compound; space group; case; functional; volume [Å³/atom]; experiment
NbAs; I4_1md, tetragonal; +1% biaxial strain in the (110) plane; r2SCAN+rVV10; 17.9; unstrained NbAs (I41md): volume 17.39 Å³/atom (diffraction)
ScI3; R-3, rhombohedral; -; LDA; 34.7; -
W4Se5Te3; P3m1, trigonal; -; rVV10; 23.2; -
Pb2O3; P2_1/c, monoclinic; -; MACE-MPA-0 (machine-learned potential); 16.4; volume 15.28 Å³/atom (diffraction)
Pb3O4; Pbam, orthorhombic; +1.5% biaxial strain in the (100) plane; PET-OMat-S (machine-learned potential); 18.2; unstrained Pb3O4 (P42/mbc): volume 18.20 Å³/atom (293 K, diffraction)
BeCd2ZnTe4; I-4, tetragonal; -; PBEsol; 29.0; -
Cs2GaScO4; P2/m, monoclinic; -; vdW-DF3-opt1; 15.2; -
Cs4Zn2SnSi; Amm2, orthorhombic; -; PET-OMat-S (machine-learned potential); 42.5; -
WIn2AsO8; Cmmm; -; PBEsol; 11.8; -
Gd6TeO12; R-3; -; PBEsol; 13.9; -
B2PN; I-42d; -; PBEsol; 8.5; -
SrZnSi; P6_3/mmc, hexagonal; -; PBEsol+U; 23.2; -
TiSe; P6_3/mmc, hexagonal; -; PET-OMAD-S (machine-learned potential); 16.5; volume 17.06 Å³/atom (diffraction)
KVOBr3Cl; P1; +1.5% biaxial strain in the (001) plane; optPBE-vdW; 27.4; -
AgTlTe; Pnma, orthorhombic; -; r²SCAN; 28.5; volume 27.63 Å³/atom (diffraction)
KAuS; Pnma, orthorhombic; -; r²SCAN; 31.0; KAuS (Cmcm): volume 26.89 Å³/atom (diffraction)